In experiments on LuTaO4 (M'-type fergusonite, P2/a, P2/c) at ambient pressure, the electronic permittivity is 4.18 (ceramic, 300 K, infrared reflectivity fit). We ran GGA-PBE on LuTaO4 in P-4m2 (at 15 GPa) and found that its lowest zone-center optical phonon frequency (negative if imaginary) is -119.8 cm-1, its mean electronic dielectric constant ε_∞ is 5.953, its long-wavelength index of refraction (isotropic average) is 2.440 and its birefringence (n_e − n_o) is -0.235.

We ran r²SCAN on tetragonal barium titanium oxide (uniaxial strain ε = +2% along [100]) and found that its lowest zone-center optical phonon frequency (negative if imaginary) is -230.8 cm-1.

When cubic In₂LiRu in #225 is calculated with GGA-PBEsol, the lowest zone-center optical phonon frequency (negative if imaginary) is 147.1 cm-1.

We ran GGA-PBE on orthorhombic GeO₃Sn in #38 and found that its lowest zone-center optical phonon frequency (negative if imaginary) is -218.7 cm-1, its mean electronic dielectric constant ε_∞ is 5.432 and its long-wavelength index of refraction (isotropic average) is 2.331.

When B20 iron monosilicide (uniaxial strain ε = -1.6% along [111]) is calculated with GGA-PBEsol, the lowest zone-center optical phonon frequency (negative if imaginary) is 214.0 cm-1.

We ran SevenNet-l3i5 (machine-learned potential) on trigonal BeBr₂ (beryllium bromide) in #152 and found that its lowest zone-center optical phonon frequency (negative if imaginary) is 26.98 cm-1.

When orthorhombic Ni₃Pd₂PtRu₂ in #25 is calculated with PET-OMat-S (machine-learned potential), the lowest zone-center optical phonon frequency (negative if imaginary) is 98.13 cm-1.

When trigonal BeS₂Zn in #156 ((0001) biaxial strain, ε = +1.5%) is calculated with GGA-PBE, the lowest zone-center optical phonon frequency (negative if imaginary) is 112.8 cm-1 and the mean electronic dielectric constant ε_∞ is 5.505.

When YScCo2Ga10 in Pmmm is calculated with PET-OMat-S (machine-learned potential), the lowest zone-center optical phonon frequency (negative if imaginary) is 51.47 cm-1.

We ran CHGNet 0.3.0+D3(BJ) (machine-learned potential) on orthorhombic HO₂Sc in #36 and found that its lowest zone-center optical phonon frequency (negative if imaginary) is 153.5 cm-1.

We ran CHGNet 0.3.0 (machine-learned potential) on orthorhombic Ge₃Si₅ in #38 ((001) biaxial strain, ε = +1.5%) and found that its lowest zone-center optical phonon frequency (negative if imaginary) is 50.32 cm-1.

When trigonal HfSSe in #164 ((0001) biaxial strain, ε = -1.5%) is calculated with r2SCAN+rVV10, the lowest zone-center optical phonon frequency (negative if imaginary) is 15.76 cm-1.

Experiment gives GaN (P63mc) an electronic permittivity of 5.35 and a refractive index of 2.5 (wurtzite, 298 K, near band gap energy). When wurtzite gallium(III) nitride in #186 is calculated with GGA-PBEsol, the lowest zone-center optical phonon frequency (negative if imaginary) is 136.2 cm-1, the mean electronic dielectric constant ε_∞ is 5.852 and the long-wavelength index of refraction (isotropic average) is 2.419.

When tetragonal PdS (palladium(II) sulfide) in #131 is calculated with r²SCAN, the lowest zone-center optical phonon frequency (negative if imaginary) is 108.7 cm-1.

We ran GGA-PBEsol on a sheet of SnSeTe (+1.2% biaxial strain in its plane) and found that its lowest zone-center optical phonon frequency (negative if imaginary) is 79.80 cm-1.

We ran MACE-MPA-0 (machine-learned potential) on cubic CdCuEuPd in #216 and found that its lowest zone-center optical phonon frequency (negative if imaginary) is 52.43 cm-1.